DFT results

compound; symmetry; case; observed; method; remark; result
dipotassium oxide; #166; -; K2O (Fm-3m): volume = 22.22 Å³/atom (diffraction); DFT-LDA; doubtful: it relaxed to a cell whose proportions differ from the given one's by over 8%; cell volume per atom 21.8 Å3/atom
anatase (titania); -; -; smallest direct gap = 3.5 eV (anatase); HSE06+D3(BJ); -; computed minimum vertical band gap 3.978 eV
Sr₂PdI; #11; -; -; vdW-DF2; -; density of states within about 0.2 eV of the Fermi energy 0.389 states/eV per atom
dhcp cobalt; -; -; Co (α, hexagonal, P63/mmc): density = 8.9 g/cm³; DFT (PBEsol); -; "crystal density 9.446 g/cm³; average nearest-neighbour interatomic distance 2.440 Å; unit cell dimension a 2.454 Å; length of lattice vector c 7.948 Å; ⟨d⟩ from the Co site to its 12 NNs 2.447 Å"
MgYPd; P63/mmc; -; -; hybrid DFT (HSE06); doubtful: it includes the strain energy of another functional's geometry; E_f -0.71 eV per atom
CdZn4S2Se3; Imm2; -3% biaxial strain in the (100) plane; -; DD-RSH-CAM; -; computed band gap 2.99 eV
Bi3SbSe2Te4; Pm; -1% biaxial strain in the (010) plane; -; GW (G₀W₀@r2SCAN); -; computed band gap 0.47 eV
VMn3Se6; R-3; -; -; SevenNet-0 (machine-learned potential); -; "GH 26.72 GPa; VRH-averaged elastic modulus E 66.96 GPa; elastic stiffness constant C11 79.16 GPa; elastic stiffness constant C12 23.95 GPa; elastic stiffness constant C13 30.05 GPa; elastic stiffness constant C33 80.58 GPa"
MnAu₆Ag₂; #12; -; -; PBEsol+DMFT; -; "max. long-lived d moment (PM state) 3.935 Bohr magnetons; max. d-shell μ_inst 4.012 Bohr magnetons"
PbMg2Cl6; P-31m; -; -; LAK; -; computed band gap 4.91 eV
wurtzite MgS; P63mc; -; -; HISS; -; computed minimum vertical band gap 5.091 eV
Sn₄SeS₅Te₂; #1; -; -; r2SCAN+D3(BJ); -; "crystal density 5.156 g/cm³; average nearest-neighbour interatomic distance 2.646 Å; unit cell dimension a 7.298 Å; unit-cell edge length b 7.331 Å; length of lattice vector c 7.578 Å; ⟨d⟩ from the Sn site to its 6 NNs 2.686 Å"